Calculated properties

Compound & Symmetry & Case & expt. & Functional & Remark & Result \\
\hline
InBiTe2 & C2/m & - & - & r2SCAN meta-GGA & - & Debye temperature from elastic constants 115.9 K \\
AlPt$_{2}$Mg & I4/mmm & - & - & SCAN+rVV10 & - & ΔE$_{f}$ -1.2 eV atom⁻¹ \\
Al$_{3}$InSc$_{2}$N$_{6}$ & P3m1 & - & - & N12 & - & hole effective mass m$_{h}$* harmonically averaged over directions 0.657 m0 \\
BeSiSb2 & I-42d & - & - & PET-OMAD-S (machine-learned potential) & - & stiffness matrix element C44 47.00 GPa; Poisson's ratio (Voigt–Reuss–Hill average) 0.243; longitudinal sound velocity v$_{l}$ (polycrystalline) 4.719 km/s; v$_{t}$ (polycrystal) 2.751 km/s; Debye temperature from elastic constants 314.4 K \\
CaRuAl2 & P4/mmm & - & - & SOGGA11 & without LO-TO splitting & highest Γ-point phonon frequency 371 cm-1 \\
Sr$_{2}$AsI & R$\bar{3}$m & +3% [1$\bar{1}$00] uniaxial strain & - & evGW0@r2SCAN & - & calculated lowest direct band-gap energy E$_{dir}$ 2.773 eV \\
MoZr$_{2}$TiN$_{4}$ & P3m1 & with the lattice vectors of TiNb$_{2}$MoN$_{4}$ & - & BLYP & - & N(E) within ~0.2 eV of E$_{F}$ 0.693 states/eV per atom; max. atomic spin moment m$_{s}$ 0.001 μ_B \\
Co$_{2}$CaO$_{6}$ & P$\bar{3}$1m & - & - & PBEsol+SOC & - & N(E) within ~0.2 eV of E$_{F}$ 0.556 states/eV per atom; max. atomic spin moment m$_{s}$ 1.089 μ_B; maximum absolute site-resolved orbital moment m$_{orb}$ 0.025 μ_B \\
GeO2 & I4/m & - & GeO2 (rutile, P42/mnm): band gap 4.68 eV (10 K, optical absorption) & EV93 & - & calculated lowest direct band-gap energy E$_{dir}$ 3.446 eV \\
NiCoY$_{2}$B$_{2}$N$_{2}$ & P$\bar{4}$m2 & - & - & r2SCAN meta-GGA & - & ΔE$_{f}$ -1.2 eV atom⁻¹ \\
Zr$_{6}$ZnMgO$_{2}$ & Fm$\bar{3}$m & - & - & DFT (PBEsol) & - & N(E) within ~0.4 eV of E$_{F}$ 0.921 states/eV per atom; polycrystalline shear modulus in the Voigt-Reuss-Hill approximation 22.85 GPa; aggregate Young's modulus Y (VRH) 64.90 GPa; max. Γ phonon freq. (computed cell) 509.2 cm-1; Poisson's ratio (Voigt–Reuss–Hill average) 0.420; longitudinal sound velocity v$_{l}$ (polycrystalline) 5.080 km/s \\
WNbAs2P2 & Cm, No. 8 & - & - & AM05 & doubtful: it includes the strain energy of another functional's geometry & ΔE$_{f}$ -0.4 eV atom⁻¹ \\